{"compound": "rock-salt PbSe", "method": "r2SCAN meta-GGA", "volume per atom [Å3/atom]": 29.5, "experiment": "volume = 28.45 Å³/atom (120 K, diffraction)"}